First-principles data

MS2 predicts that GaAlCs₂S₄ [C2] has a volume of 31 Å³ per atom.
PET-OMat-S+D3(BJ) (machine-learned potential) predicts that 1T-SnSe₂ [P3̄m1] has a volume of 26 Å³ per atom. In experiments on SnSe2 (P-3m1), the volume is 25.73 Å³/atom (diffraction).
DFT-PBE predicts that Au₂SbCl [R3m] has a volume of 28 Å³ per atom.
DFT-PBE gives KO₄Cl [F4̄3m] a volume of 19 Å³ per atom. As measured, KO4Cl (F-43m) has a volume of 17.37 Å³/atom (diffraction).
PET-OMat-S (machine-learned potential) gives Sn₂Pd₃Sb₂ [Cm] a volume of 22 Å³ per atom.
rigid-ion Morse (force field) predicts that ordered Ge₀.₂₅Si₀.₇₅O₂ [C2] has a volume of 14 Å³ per atom.
PET-OMat-S (machine-learned potential) predicts that CdNiMn₂ [P4/mmm] has a volume of 15 Å³ per atom.
DFT-PBE gives β-PtTi a volume of 16 Å³ per atom. As measured, it has a volume of 16.26 Å³/atom (diffraction).
MACE-MPA-0 (machine-learned potential) predicts that TiZrPb₂O₆ [I4mm] (at 5 GPa) has a volume of 14 Å³ per atom.
optB88-vdW predicts that BaPbSn2O6 [Amm2] has a volume of 15 Å³ per atom.
LAK predicts that NiRbF₃ [Pm3̄m] has a volume of 14 Å³ per atom. When NiRbF3 (P63/mmc) is measured, the volume is 14.09 Å³/atom (diffraction).
DFT (LDA) predicts that FeCo [P6̄m2] (+1% uniaxial strain along [0001]) (remark: doubtful) has a volume of 10 Å³ per atom. In experiments on unstrained FeCo (Pm-3m), the volume is 11.66 Å³/atom (diffraction).
PET-OMat-S (machine-learned potential) predicts that Al3AsS3 [R3m] has a volume of 21 Å³ per atom.
DFT-PBEsol gives SiSb [P6/mmm] a volume of 22 Å³ per atom.
MACE-MPA-0 (machine-learned potential) predicts that SnPbSTe [Pmm2] (-1.5% biaxial strain in the (001) plane) has a volume of 31 Å³ per atom.
MACE-MPA-0 (machine-learned potential) predicts that In₆N₅P [Cm] has a volume of 18 Å³ per atom.
CHGNet 0.3.0 (machine-learned potential) gives berlinite (AlPO4) [P3121] (+3% uniaxial strain along [11-20]) a volume of 14 Å³ per atom. When unstrained AlPO4 (P3221) is measured, the volume is 12.88 Å³/atom (298 K, diffraction).
MACE-MPA-0 (machine-learned potential) gives ZrHfSi2 [Pm] a volume of 17 Å³ per atom.
PET-OMat-S (machine-learned potential) gives In3GaP3Sb [Pmm2] a volume of 27 Å³ per atom.
Tersoff (force field) predicts that zinc-blende SiGe [F-43m] has a volume of 21 Å³ per atom.
PET-OMat-S (machine-learned potential) gives NdLaB₈C₄ [I4/mmm] (remark: not the ground state) a volume of 9 Å³ per atom.
GFN1-xTB (tight binding) gives B₄N₃P [Imm2] a volume of 10 Å³ per atom.
DFT-PBEsol predicts that InAu [Cmmm] (at 3 GPa) has a volume of 20 Å³ per atom.
MACE-MPA-0 (machine-learned potential) predicts that NbTiBa₂O₆ [P4/mmm] has a volume of 14 Å³ per atom.
revPBE predicts that Hf₂N₂S [P6₃/mmc] (-4.5% biaxial strain in the (0001) plane) has a volume of 14 Å³ per atom.
SCAN predicts that TiGa [P4/nmm] has a volume of 16 Å³ per atom.
DFT-PBE predicts that CoPr₃Ge₂ [Pnma] has a volume of 25 Å³ per atom.
MACE-MPA-0 (machine-learned potential) predicts that Ga3Al2Sb5 [R3m] (+1.5% uniaxial strain along [1-100]) has a volume of 30 Å³ per atom.
DFT-PBE predicts that MnP-type WP has a volume of 15 Å³ per atom. When it is measured, the volume is 14.39 Å³/atom (diffraction).
DFT-PBE gives wurtzite CdSe [P6₃mc] (+1.5% biaxial strain in the (0001) plane) a volume of 30 Å³ per atom. Experimentally, unstrained CdSe (P63mc) has a volume of 28.05 Å³/atom (diffraction).
SevenNet-l3i5 (machine-learned potential) predicts that EuBa₃Si₈ [Cmmm] has a volume of 25 Å³ per atom.
DFT (LDA) predicts that Cu has a volume of 11 Å³ per atom. Experiment gives it a volume of 11.81 Å³/atom (diffraction).